Simulation summary

KHBr2 in R-3m, -3.6% uniaxial strain along [1-100], other dimensions held / TPSSh / calculated band gap: 5.64 eV
berndtite (S2Sn) in P-3m1, shear strain of +3% between the [11-20] and [1-100] directions / vdW-DF-C09 / calculated smallest direct gap: 1.223 eV [experimental value: unstrained S2Sn (CdI2 type, P-3m1): smallest direct gap = 2.88 eV (single crystal, forbidden direct transitions, optical absorption)]
AlB2P2As in I-4m2, +3% biaxial strain in the (100) plane, other dimensions held / HSE06 / calculated band gap: 1.27 eV
tetragonal AgCu2 in I4/mcm / PBEsol / lowest optical phonon at the zone centre (negative if imaginary): -83.74 cm⁻¹
AgTl2AlF6 in Fm-3m / HSE06+BSE / binding energy of the lowest direct exciton: 1.921 eV / refractive index at 589 nm with excitons: 1.866
Be2GeSiP4 in I-4 / MACE-MPA-0 (machine-learned potential) (remark: without LO-TO splitting) / highest zone-center phonon frequency: 550 cm⁻¹
CeCo2P2 in I4/mmm / PBEsol / spin polarisation near the Fermi level: -9.56 % / largest spin moment on one atom: 0.651 μB
rhombohedral Ca2PtRh3 in R-3m / HSE06 / volume: 17.8 Å³ per atom
rhombohedral Li3NbS3Te in R3m, ε_biax = -2% in the (0001) plane / r2SCAN (remark: without LO-TO splitting) / highest zone-center phonon frequency: 479 cm⁻¹
tetragonal Cs2I5MoO in I4mm / r2SCAN (remark: not the ground state) / mean electron effective mass: 1.26 electron masses
tetragonal N4Ti4Zr in I4/m, at the lattice parameters of Hf4ZrN4 / PBEsol (remark: without LO-TO splitting) / highest zone-center phonon frequency: 478 cm⁻¹
Co3NiSi8 in Pm-3m / r2SCAN+rVV10 / density of states within about 0.4 eV of the Fermi level: 0.276 states/eV per atom
tetragonal CdLi2SnTe4 in I-42m / HSE06 / formation energy: -0.68 eV per atom
cubic Si5Sn3 in P-43m / PBEsol / bulk modulus: 68 GPa
orthorhombic Mo3TaTi2 in Cmm2 / r2SCAN / density of states within about 0.2 eV of the Fermi level: 1.167 states/eV per atom / Drude plasma energy (mean over directions): 5.705 eV / resistivity times mean free path, ρλ (mean over directions): 7.041 10⁻¹⁶ Ω m²
monoclinic As4GaIn3 in P2/m, at a pressure of 6 GPa / HSEsol / volume: 20.1 Å³ per atom
trigonal In2Ir2MgY in P-3m1 / PBEsol / elastic constant C33: 105.9 GPa / elastic constant C44: 33.80 GPa / Poisson's ratio (Hill average): 0.377 / longitudinal speed of sound in a polycrystal: 3.772 km/s / transverse speed of sound in a polycrystal: 1.679 km/s / elastic Debye temperature: 210.3 K
trigonal Ga3InP3Sb in P3m1 / HSE06 / calculated smallest direct gap: 0.362 eV / hole mass (harmonic mean over directions): 0.193 m_e
rhombohedral CGe4 in R3m / PBEsol (remark: without LO-TO splitting) / highest zone-center phonon frequency: 630 cm⁻¹
orthorhombic CuIrZr in Cmcm / PET-OMAD-S (machine-learned potential) / volume: 16.0 Å³ per atom
CoIn2 in P4/mmm / SevenNet-0 (machine-learned potential) / bulk modulus: 95 GPa
galena (PbS) in Fm-3m / PET-OMAD-S (machine-learned potential) / volume: 25.7 Å³ per atom [experimental value: volume = 25.98 Å³/atom (200 K, diffraction)]
tetragonal HfMoRhZr in P4mm / N12-SX / density of states within about 0.2 eV of the Fermi level: 0.524 states/eV per atom / mean Fermi velocity: 5.342 10⁵ m/s
wurtzite BN, ε_biax = -0.5% in the (11-20) plane / non-SCC DFTB (tight binding) / energy relative to the unstrained cell: 0.732 meV/atom / mean in-plane stress, positive in tension: -3.733 GPa